First-principles data

crystal  space group  case  experiment  method  remark  result
ErSeI  Pmmn, no. 59  -  -  rVV10  not the ground state  volume 34.6 Å³/atom
Nb2Mo3Se10  -  tungsten substitutional on niobium (site 2 of 2) in a sheet, 1 out of 4  -  HSE06  -  density of states within about 0.4 eV of the Fermi level 0.166 states/eV per atom
La5Si2O12  C2/m  -  -  HSE06  -  formation energy -3.13 eV/atom
Hf4Ni2AsP  P-1, no. 2  -  -  HISS  -  calculated band gap 0.00 eV
Ta4Mn  I4/m  (101) surface, 8.6 Å film  -  r2SCAN  -  mean distance to the nearest neighbour 2.544 Å; distance between the film's outermost nuclei 7.778 Å; shortest distance between two atoms 2.376 Å
Ag2CdSiS3Se(010)  Cm, no. 8  film thickness 3.9 Å  -  HSE06  -  mean distance to the nearest neighbour 2.301 Å; distance between the film's outermost nuclei 3.464 Å; shortest distance between two atoms 2.156 Å
AgAuCuSn  -  (010) film, about 9 Å thick (on the ordered crystal's own axes)  -  HSE06  -  work function 4.47 eV
rock-salt cadmium selenide  -  ruthenium substitutional on cadmium, 3.7% Ru doping  -  PBEsol  doubtful: the moment doesn't fit the electron count, so bands are partly filled on this k-mesh  density of states within about 0.4 eV of the Fermi level 0.231 states/eV per atom; spin polarisation near the Fermi level -9.93 %; net spin moment of the cell 0.839 μB; largest spin moment on one atom 0.428 μB
Sr2MgPt4Ga3  P-4m2, no. 115  neutral platinum-on-gallium antisite (8-fold site), 40-site supercell, all Δμ = 0 relative to the elemental phases  -  HSE06  doubtful: it includes the strain energy of another functional's geometry  formation energy 0.27 eV
CsLi2H3O3  P21/m  -  a = 6.519, b = 5.271, c = 6.401 Å (on the paper's own axes)  HSE06  -  lattice constant a 6.527 Å; lattice constant b 5.274 Å; lattice constant c 6.433 Å; β of the conventional cell 107.6 °
FeTeO3F  P2_1/c, no. 14  -  volume = 13.11 Å³/atom (293 K, diffraction)  PET-OMat-S (machine-learned potential)  not the ground state  volume 13.8 Å³/atom
ZrSnS4  Pmc2_1, no. 26  -  -  LAK  -  hole mass (harmonic mean over directions) 0.925 m_e
Ag2HgSiSe3Te  Cm, no. 8  sulfur substitutional on selenium (site 2 of 2), 1 out of 12  -  B3LYP  -  calculated widest gap near the Fermi level 1.125 eV; calculated gap between filled and empty levels 1.125 eV
NbWGeSi3  P4mm, no. 99  neutral missing tungsten atom, supercell of 24 atoms  -  LAK  -  density of states within about 0.4 eV of the Fermi level 0.283 states/eV per atom
SrIn2SnO6  -  (11-20) film, film thickness ~11 Å, plane indexed on the ordered lattice  -  WC  -  electron affinity 4.56 eV
Au4In3Sb  I4/mmm, no. 139  silver substitutional on indium (site 1 of 2), 1 out of 12  -  r2SCAN+SOC  -  substitution energy 0.79 eV
Zn7S4Se3  R3, no. 146  phosphorus substitutional on selenium, 1 out of 6  -  N12  -  substitution energy 2.17 eV
MnFe2ZnN  P4/mmm, no. 123  neutral missing nitrogen atom, 30-site supercell, all Δμ = 0 relative to the elemental phases  -  HSE06  doubtful: it includes the strain energy of another functional's geometry  formation energy 0.65 eV
CaZnIn  P31m, no. 157  -  -  PBEsol  -  density of states within about 0.4 eV of the Fermi level 0.572 states/eV per atom
SrCa2Cu2  P4/mbm  K substituting for Sr, 1 in 6  -  HSE06  -  density of states within about 0.4 eV of the Fermi level 0.578 states/eV per atom
Ag4Ga4Se7S  P1, no. 1  -  -  rev-vdW-DF2  -  calculated band gap 0.45 eV
TaVSi  P4/nmm  -  -  PBEsol  -  volume 14.4 Å³/atom
NbIn  I4/mmm, no. 139  lead substitutional on indium, 1 out of 12  -  HSE06  doubtful: the cells may differ in a second way, such as a distortion that only some of them made, so their differences needn't come from the stated change  density of states within about 0.4 eV of the Fermi level 0.422 states/eV per atom
AlN (aluminum nitride)  F-43m, no. 216  tellurium substitutional on aluminum, 1 out of 27  -  BLYP+U  doubtful  net spin moment of the cell 0.334 μB; largest spin moment on one atom 0.054 μB